First-principles data

[DFT (PBEsol)] zirconium carbosulfide MAX phase, (112̄0) surface plane, 6.8 Å film: work function φ = 3.37 eV
[DFT (PBEsol)] Ti₂ZrN₃ [No. 164]: cell volume per atom = 10.1 Å³ per atom
[DFT (PBEsol)] NbTiO₄ [No. 44], (100) surface plane, 7.8 Å film: avg. NN distance rNN = 1.840 Å, distance between the top and bottom atomic planes of the slab = 6.169 Å, smallest interatomic separation = 1.801 Å
[DFT (PBEsol)] In2ScGaAl4O12 [P1]: mixing energy relative to InGaAl₂O₆ and InScAl₂O₆ in the Cm structure = 4.413 meV atom⁻¹
[DFT (r2SCAN)] VTa₅C₆ [No. 12], (100) surface plane, 19.8 Å film (remark: doubtful: it includes the strain energy of another functional's geometry): surface formation energy = 1.28 J m-2
[SevenNet-l3i5 (machine-learned potential)] cubic rubidium magnesium fluoride, neutral Vac_F, 35-atom cell, from the pure elements: defect formation enthalpy ΔHf = 5.51 eV
[DFT (PBE)] SnGe [No. 166]: cell volume per atom = 30.0 Å³ per atom
[vdW-DF-C09] MnFeNi [P3m1], (11-20) surface, 4.9 Å film (remark: doubtful): electronic density of states near the Fermi level (within about 0.2 eV) = 1.723 states/eV per atom
[PET-MAD-S 1.6 (machine-learned potential)] 2H-copper gallium oxide [No. 194]: cell volume per atom = 10.9 Å³ per atom [expt.: CuGaO2 (R-3m): volume 11.32 Å³/atom (diffraction)]
[MACE-MPA-0 (machine-learned potential)] B11 ZrAg [P4/nmm] (remark: doubtful: it relaxed to a cell whose proportions differ from the given one's by over 8%): cell volume per atom = 20.1 Å³ per atom [expt.: volume 19.85 Å³/atom (diffraction)]
[DFT (r2SCAN)] monoclinic germanium phosphide [No. 12], 2D sheet, 1 layer: ionization potential (IP) = 5.91 eV
[PBE+D3(BJ)] Bi2Sb2S3Te3 [Cm], sheet, 2 layers: cleavage energy Ecl = 0.41 J m-2
[DFT (PBEsol)] Ga₂InScO₆ [No. 164]: cell volume per atom = 11.2 Å³ per atom
[DFT (PBEsol)] Cs₂ReCl₆ (cesium hexachlororhenate) [No. 225], Te_Cl, 1 in 24: substitution energy = 2.48 eV
[DFT-LDA] Mg2GeSiO6 [R3], Ga substituting for Si, 1 in 4 (remark: doubtful: it includes the strain energy of another functional's geometry): substitution energy = 5.22 eV
[DFT (PBEsol)] Y2ScInN4 [R-3m], (11-20) surface, 8.4 Å film: avg. NN distance rNN = 2.218 Å, distance between the top and bottom atomic planes of the slab = 6.693 Å, smallest interatomic separation = 2.133 Å
[SevenNet-0 (machine-learned potential)] osbornite (titanium nitride): highest phonon frequency at q = 0 for the cell used in the calculation = 491.7 cm^-1
[DFT (r2SCAN)] Ti₄ZrN₅ [No. 87], (001) surface plane, 6.4 Å film (remark: doubtful): electronic density of states near the Fermi level (within about 0.2 eV) = 0.450 states/eV per atom
[DFT (PBEsol)] CSi₇ [No. 146], Sb_Si (site 2 of 3), 1 in 28: a = 8.823 Å, c = 5.654 Å, ⟨dNN⟩ at the dopant site = 2.193 Å, relative change in volume per atom = 2.089 %
[DFT (PBE)] In₄As₃Sb [No. 156]: a = 4.445 Å, c = 14.63 Å, mass density = 5.348 g/cc, avg. NN distance rNN = 2.703 Å, smallest interatomic separation = 2.678 Å
[r2SCAN+rVV10] bcc strontium, (001) surface plane, 11.7 Å film: work function φ = 2.61 eV [expt.: Sr (phase not stated): work function 2.59 eV (polycrystal, less well substantiated, thermionic)]
[DFT (PBE)] In (indium), slab cut parallel to the (001) plane, about 9 Å thick, with Al for the outermost In (remark: doubtful): electronic density of states near the Fermi level (within about 0.2 eV) = 0.363 states/eV per atom
[DFT (PBEsol)] Mg₂PCl [No. 187], (112̄0) surface plane, 13.4 Å film: calculated minimum direct band gap = 1.475 eV
[DFT (PBE)] ThCr2Si2-type Rh₂BaAs₂ [No. 139], (101) surface plane, 11.5 Å film: electronic density of states near the Fermi level (within about 0.2 eV) = 0.508 states/eV per atom
[HSE06@PBE] AlGa₄PAs₄ [No. 44]: calculated minimum direct band gap = 1.759 eV
[DFT (PBEsol)] Ge₂BiSbTe₅ [No. 8], (010) surface plane, 12.3 Å film: CBM depth below vacuum = 3.93 eV
[hybrid DFT (HSE06)] SnGeSi [No. 12], (001) surface plane, 5.3 Å film, hydrogen-capped: ionization potential (IP) = 5.34 eV
[rVV10] Re₂TaTi [No. 225], neutral Vac_Ti, 32-atom cell: electronic density of states near the Fermi level (within about 0.4 eV) = 0.707 states/eV per atom
[DFT (r2SCAN)] NbTaP₂ [No. 44], (100) surface plane, 8.3 Å film: surface formation energy = 2.90 J m-2
[DFT (r2SCAN)] Mo₂W₂Ta [No. 12], (100) surface plane, 6.5 Å film: electronic density of states near the Fermi level (within about 0.2 eV) = 0.902 states/eV per atom
[DFT (PBEsol)] NbTaAsP [No. 8]: cell volume per atom = 16.3 Å³ per atom
[DFT-LDA] Al₂Se₃ (aluminum selenide) [No. 9], (010) surface plane, 6.7 Å film: ionization potential (IP) = 6.08 eV